Simulation summary

CuPt-ordered InAlP2 (space group R3m), at 1.5 GPa; HSE06; calculated direct gap E_g,dir: 2.543 eV; vs experimental value: Al0.5In0.5P (alloy, F-43m): smallest direct gap 2.61 eV (film, 6e+17 carriers per cm³, p-type cladding layer in laser structure, photoreflectance)
monoclinic LuYTa2O8 (space group P2); HSE06; lowest Γ-point phonon frequency excluding acoustic modes (imaginary reported as negative): 92.49 1/cm
tetragonal SrRu2Ge2 (space group I4/mmm); HSE06; average volume per atom: 19.2 Å^3/atom
orthorhombic Ca2Mg2AsSe2Cl (space group Imm2); vdW-DF3-opt1; average volume per atom: 23.0 Å^3/atom
tetragonal Zr2CuSn (space group P4/mmm); r²SCAN; average volume per atom: 19.6 Å^3/atom
orthorhombic Ni5Sn (space group Cmmm); PBEsol; density of states within about 0.4 eV of the Fermi energy: 1.358 states/eV per atom; spin polarization P close to the Fermi level: -16.06 %; largest atomic spin magnetic moment: 0.181 μ_B
L12 TiPd3; r²SCAN; average volume per atom: 14.8 Å^3/atom; vs experimental value: volume 13.94 Å³/atom (diffraction)
cubic Nd3SrN (space group Pm-3m); PBEsol; density of states within about 0.2 eV of the Fermi energy: 5.687 states/eV per atom; spin polarization P close to the Fermi level: 85.94 %; largest atomic spin magnetic moment: 3.311 μ_B
rhombohedral Li2MgZnH6 (space group R3); vdW-DF2; heat of formation: -0.27 eV atom⁻¹
tetragonal SnPtO4 (space group I4_1md); PBEsol; m_h* (harmonic average over directions): 2.018 m_e
orthorhombic Hf3TiCN3 (space group Amm2); r2SCAN+D3(BJ)-ATM; average volume per atom: 11.3 Å^3/atom
trigonal La2Au (space group P-3m1); r²SCAN; c-axis resistivity–mean free path product: 15.11 10⁻¹⁶ Ω m²
monoclinic Rh3Si2 (space group C2/m); r²SCAN; lattice parameter along the a axis: 6.869 Å; unit cell dimension b: 3.967 Å; c-axis length: 5.059 Å; density: 8.792 g/cm³; average nearest-neighbor distance: 2.403 Å; average distance from Rh to its 11 nearest neighbors: 2.660 Å
Ga2B4As3Sb3 (space group P3m1), +1% biaxial strain in the (0001) plane; PBEsol (remark: doubtful: the gap is so narrow that the bands may be crossed or inverted); calculated band gap: 0.08 eV
rhombohedral Na2LiInCl6 (space group R3); PBEsol; CBM effective mass: 0.77 m_e
rhombohedral Sr2TeBr2 (space group R-3m); rev-vdW-DF2; lowest Γ-point phonon frequency excluding acoustic modes (imaginary reported as negative): 55.70 1/cm
cubic RuPdP (space group F-43m); LDA; heat of formation: -0.53 eV atom⁻¹
Cs2Ca2SbAs (space group P4mm); PBEsol; static dielectric constant ε_0: 12.1
tetragonal NbAl2Mn3 (space group P4/mmm), keeping the HfAl2Mn3 lattice; LDA (remark: doubtful: it relaxed to a cell whose proportions differ from the given one's by over 8%); magnetization M: 0.60 μB per atom
monoclinic La6Sb2BiAs3 (space group C2); r2SCAN+SOC (remark: doubtful: it includes the strain energy of another functional's geometry); La3SbAs2–La3SbBi2 mixing energy (Immm endmembers as reference): 9.944 meV/atom
monoclinic ZrTiTe4 (space group P2/m), [010], [100] shear strain component = +5.4%; rVV10 (remark: without LO-TO splitting); highest optical phonon frequency at Γ: 231 1/cm
monoclinic LiVF6 (space group C2/m), +1.2% [001] uniaxial strain; PBEsol; average volume per atom: 13.6 Å^3/atom
monoclinic Si3C2 (space group Cm), -1.6% equibiaxial strain in (001); MEAM (force field) (remark: doubtful: it relaxed to a cell whose proportions differ from the given one's by over 8%); strain-induced change in total energy: -25.15 meV/atom; mean in-plane stress (negative in compression): 3.952 GPa
tetragonal Ti2TaPd (space group P4/mmm); MACE-MPA-0 (machine-learned potential); bulk elastic modulus: 157 GPa